Simulation summary

formula; space group; system; theory; remark; result; measured
WMoS2Se2; P3m1; neutral O interstitial, 36-atom cell; r²SCAN+D3(BJ); -; greatest distance moved by any host atom 1.652 Å; -
AsGa4Sb3; P-43m; -; PBEsol; -; "average DOS within approximately ±0.4 eV of the Fermi level 0.040 states/eV per atom; arithmetic mean of the Voigt and Reuss shear moduli 32.77 GPa; E_VRH 82.03 GPa; energy relative to the composition-weighted average of GaSb and GaAs in their F-43m forms 21.43 meV atom⁻¹; ν (Hill average) 0.252; empirical Vickers hardness estimate 4.949 GPa"; -
Si2TaTi; R-3m; neutral H_i defect, 28-atom simulation cell; PBE; -; greatest distance moved by any host atom 0.131 Å; -
CoFeNi; C2/m; -; MACE-MPA-0 (machine-learned potential); -; B0 167 GPa; CoFeNi (alloy, Fm-3m): bulk modulus = 177 GPa (from single-crystal sound velocities)
Ge3N8Si3; P-6; O_N defect (next to 1 Ge and 2 Si), 1/24 substitution; PBE; -; "calculated largest Eg near the Fermi energy 2.093 eV; calculated electronic gap between occupied and empty levels 0.000 eV"; -
CoFeMnNi5; P4/mmm; -; PET-OMat-S (machine-learned potential); -; "stiffness matrix element C44 116.1 GPa; highest Γ-point phonon frequency of the simulation cell 291.2 cm-1"; -
S2Se4Sn3; P-1; atomically thin sheet, number of layers: 1; HSE06@PBE; -; EA 4.96 eV; -
MoTaV2O8; Cm; -; PBE; -; ΔEf -2.30 eV per atom; -
Be2BrCl3; Cm; -; rev-vdW-DF2; -; B0 13 GPa; -
IrO8Ru2W; Cmmm; neutral V_O defect (next to 1 Ir and 2 Ru), 24-atom simulation cell; PBEsol; -; average DOS within approximately ±0.4 eV of the Fermi level 0.565 states/eV per atom; -
CdO3Zn2; P3m1; neutral V_Zn defect (site 2 of 2), vs. pure elements, 24 atoms/cell; PBE+D3(BJ); doubtful: it includes the strain energy of another functional's geometry; E_form 5.67 eV; -
C54 Si2Ti; Fddd; (001) face, film thickness 4.3 Å; RPBE; doubtful: it includes the strain energy of another functional's geometry; specific surface energy 1.67 J m⁻²; -
wolframite-type O4WZn; -; (001) face, film thickness 9.8 Å; HSE06@PBE; -; E_vac − E_VBM 9.05 eV; -
GeN4Si2; Cc; C_N defect (site 2 of 4), 1/16 substitution; MACE-MPA-0 (machine-learned potential); -; substitutional energy 2.33 eV; -
Al2AsGaP2; P3m1; (11-20) face, film thickness 5.9 Å; r2SCAN; -; EA 5.08 eV; -
Bi3SbTe6; Cm; atomically thin sheet, thickness of 2 layers; LDA; -; EA 4.47 eV; -